formula & space group & system & functional & remark & result & expt. \\
\hline
MgGeO$_{3}$ & C2/m & - & MACE-MPA-0 (machine-learned potential) & - & volume per atom 11.3 Å³ per atom & MgGeO3 (C2/c): volume 10.88 Å³/atom (293 K, diffraction) \\
YAlO$_{3}$ & R$\bar{3}$c & (11$\bar{2}$0) facet, 7.9 Å film & DFT-PBEsol & - & EA 2.51 eV & - \\
ScInO$_{3}$ & R$\bar{3}$ & (0001) facet, 19.1 Å film & DFT-PBEsol & - & ionization energy 6.32 eV & - \\
trigonal Te & P3121 & - & revPBE & - & computed band gap 0.22 eV & band gap 0.33 eV (hexagonal) \\
ZnHgTe2 & P-4m2 & - & PBE+D4 & - & maximum zone-centre phonon frequency ω$_{max}$ of the modelled cell 173.2 cm-1; ΔE$_{mix}$ vs. F$\bar{4}$3m HgTe and F$\bar{4}$3m ZnTe 12.44 meV per atom & - \\
Sb$_{2}$STe$_{2}$ & R3m & - & DFT (LDA) & - & computed widest band gap in the vicinity of the Fermi level 0.544 eV; computed HOMO-LUMO gap 0.544 eV & - \\
MgCl$_{2}$ & P4$_{2}$/mnm & Te substituting for Cl (Te$_\text{Cl}$), under -1% of biaxial strain in the (001) plane, 1 in 16 & DFT-PBE & - & substitution energy E$_{sub}$ 3.57 eV & - \\
KLaHf$_{2}$O$_{6}$ & Imm2 & (100) facet, 5.9 Å film & HSEsol & - & computed direct band gap 5.040 eV & - \\
hexagonal GeSb$_{4}$Te$_{7}$ & P$\bar{3}$m1 & - & rev-vdW-DF2 & - & lattice parameter a 4.308 Å; cell length c 23.49 Å & a = 4.21, c = 23.65 Å (hexagonal) \\
AgAu2 & Immm & (010) surface, 10.2 Å film & DFT-PBE & doubtful: it includes the strain energy of another functional's geometry & surface energy 0.81 J m⁻² & - \\
Sn2Si3Ge5 & Cm & Bi substituting for Sn (site 2 of 2), 1 in 6 & DFT-r2SCAN & doubtful: it includes the strain energy of another functional's geometry & substitution energy E$_{sub}$ 1.08 eV & - \\
W$_{3}$S$_{4}$Se$_{2}$ & Cm & - & PBE+D3(BJ) & - & average layer-to-layer distance 6.178 Å & - \\
Sn$_{2}$S$_{3}$Te & R$\bar{3}$m & As substituting for S (As$_\text{S}$), 1 in 12 & DFT-PBEsol & - & substitution energy E$_{sub}$ 1.39 eV & - \\
In3Al3AsP2Bi3 & Cm & - & DFT-PBE & - & computed band gap 0.00 eV & - \\
alpha-Ti & P6$_{3}$/mmc & - & CHGNet 0.3.0 (machine-learned potential) & - & volume per atom 17.4 Å³ per atom & volume 17.64 Å³/atom (diffraction) \\
HfTiZr$_{2}$O$_{8}$ & C222 & Y substituting for Zr (Y$_\text{Zr}$), 1 in 6 & DFT-r2SCAN & - & total spin magnetic moment of the cell 1 Bohr magnetons; highest spin moment of any atom 0.592 Bohr magnetons & - \\
NaLi3H8O4Cl4 & C2/m & - & DFT-PBE & - & Voigt–Reuss–Hill shear modulus 12.36 GPa; VRH Young's modulus 31.57 GPa; maximum zone-centre phonon frequency ω$_{max}$ of the modelled cell 3395 cm-1; ΔE$_{mix}$ vs. Cmcm LiH$_{2}$OCl and Cmcm NaH$_{2}$OCl 1.720 meV per atom; Poisson's ratio (Hill) 0.277; longitudinal sound velocity v$_{l}$ (polycrystalline) 4.817 km s⁻¹ & - \\
GaAl2P3 & P3m1 & (11-20) surface, 7.7 Å film & DFT-PBEsol & - & computed band gap 1.24 eV & - \\
In$_{2}$GaP$_{3}$ & P3m1 & (11$\bar{2}$0) facet, 8.1 Å film & DFT-r2SCAN & - & surface energy 0.70 J m⁻² & - \\
α-MoSi$_{2}$ & I4/mmm & - & PET-OMAD-S (machine-learned potential) & - & heat of formation -0.60 eV per atom & formation enthalpy -130 kJ/mol \\
BiSbSe$_{3}$ & R3m & atomically thin sheet, 2 layers & PBE+D3(BJ) & - & energy of cleavage 0.43 J m⁻² & - \\
CoNiGeSi & P21 & (100) surface, 9.0 Å film & DFT-PBEsol & - & mean nearest-neighbour distance 2.315 Å; film thickness measured between the outermost atomic centers 7.766 Å; min. internuclear distance 2.265 Å & - \\
SnGe$_{3}$Si$_{8}$ & Cm & - & DFT (LDA) & doubtful: the gap is so narrow that the bands may be crossed or inverted & computed band gap 0.11 eV & - \\
LiScTe$_{4}$ & P2$_{1}$/c & (001) facet, 7.0 Å film & DFT-PBE & - & ionization energy 4.78 eV & - \\